Computed values

Compound, Space group, Case, Functional, Remark, Result, measured
ZrNbCN, "P4/nmm, no. 129", 2/2 SL, DFT (LDA), doubtful: it includes the strain energy of another functional's geometry, formation energy from the elements -1.41 eV/atom, -
hcp Nb, P63/mmc, -, DFT (PBE), -, V/N 18.6 A^3/atom, Nb (Im-3m): volume = 18.56 Å³/atom (diffraction)
PtS2, -, "sheet, two layers, parallel, S over a deeper S", r2SCAN+D3(BJ)+SOC, -, ionization potential 6.01 eV, -
ordered RhSi0.5Ge0.5, "Pmc2_1, no. 26", 1/1 SL, DFT (PBEsol), -, V/N 14.1 A^3/atom, -
KNaLi2Cl2I2, "R3m, no. 160", 1/1 SL, r2SCAN+D3(BJ), doubtful: it includes the strain energy of another functional's geometry, formation energy from the elements -1.86 eV/atom, -
CdI2, -, "free-standing 2D crystal, 2L, θ = 180°, I aligned over a deeper I atom", PBE+D3(BJ), -, binding energy per unit area between the two layers 0.214 J/m2, -
YNbO4, P21, -, PBE0@PBE, -, computed electronic band gap 5.60 eV, "YNbO4 (C2/c): band gap = 4.1 eV (powder, absorption edge and luminescence excitation)"
Sn4S2SeTe, "Pm, no. 6", -, DFT (PBEsol), -, length of lattice vector a 4.508 Å; cell length b 4.110 Å; unit cell dimension c 11.35 Å; density 5.886 g cm⁻³; avg. NN distance rNN 2.682 Å; lattice parameter β (conventional cell) 90.61 degrees, -
ordered AlP0.75As0.25, "Amm2, no. 38", -, AM05, -, computed electronic band gap 1.25 eV, -
Ba2ZrPbO6, "P4/mmm, no. 123", 1/1 SL, MACE-MPA-0 (machine-learned potential), -, bulk modulus B 119 GPa, -
ordered In0.5Ga0.5S, -, "free-standing 2D crystal, bilayer, 0° twist, S at the hollow site", PBE+D3(BJ), -, length of lattice vector a 3.727 Å; avg. NN distance rNN 2.447 Å; thickness excluding van der Waals radii 12.84 Å; interlayer separation d (center to center) 7.898 Å, -
HfZrSO, "P-6m2, no. 187", 2/2 SL, optB88-vdW, -, electronic density of states near the Fermi level (within about 0.4 eV) 0.152 states/eV per atom, -